Computed values

[DFT (PBEsol)] Sn2AgAu (space group P2_1/m): lowest optical phonon at the zone centre (negative if imaginary) = 33.32 cm⁻¹
[PET-MAD-S 1.6 (machine-learned potential)] Mg3Sc4Al (space group P4/mmm), (110) surface, 9.9 Å film: surface energy = 1.20 J/m²
[DFT (PBEsol)] ordered Sn0.5Ge0.5Se0.5Te0.5 (space group P3m1), neutral interstitial Ge, 48-atom cell, from the pure elements (remark: doubtful: the cells may differ in a second way, such as a distortion that only some of them made, so their differences needn't come from the stated change): defect formation energy = 2.16 eV
[PBE0] scheelite-type strontium tungsten oxide: theoretical widest gap near the Fermi level = 6.798 eV, theoretical gap between filled and empty levels = 6.798 eV
[hybrid DFT (HSE06)] Bi8Pd3Pt (space group R-3), neutral interstitial Bi, 24-atom cell (remark: doubtful: the cells may differ in a second way, such as a distortion that only some of them made, so their differences needn't come from the stated change): density of states within about 0.4 eV of the Fermi level = 0.408 states/eV per atom
[DFT (r2SCAN)] rhombohedral Fe17Y2N3: density of states within about 0.4 eV of the Fermi level = 0.467 states/eV per atom, spin polarisation near the Fermi level = -18.49 %, largest spin moment on one atom = 3.022 μB
[DFT (PBEsol)] ordered Na0.125Li0.875O (space group Imm2) (remark: doubtful): mean electron mass = 1.73 electron masses
[hybrid DFT (HSE06)] MnCrO4 (space group Cmcm), Sc-on-Cr substitution, 1 in 6 (remark: not the ground state): net spin moment of the cell = 27 μB, largest spin moment on one atom = 4.276 μB
[DFT (r2SCAN)] BaMgLaRuO6 (space group I-4), Cs substituting for Ba, 1 in 4 (remark: not the ground state): lattice constant a = 5.621 Å, lattice constant c = 8.067 Å, mean distance from the doped site to its 12 nearest neighbours = 2.907 Å, change in volume per atom = 0.639 %
[BEEF-vdW] In2SbTe (space group P4/mmm), neutral Te vacancy, 32-atom cell, from the pure elements (remark: doubtful: it includes the strain energy of another functional's geometry): defect formation energy = 1.03 eV
[DFT (r2SCAN)] Al2Ga4As3P3 (space group C2): static permittivity = 11.5
[DFT (r2SCAN)] YZn3 (space group Pnma): volume = 18.0 Å³ per atom [experiment: volume = 18.62 Å³/atom (diffraction)]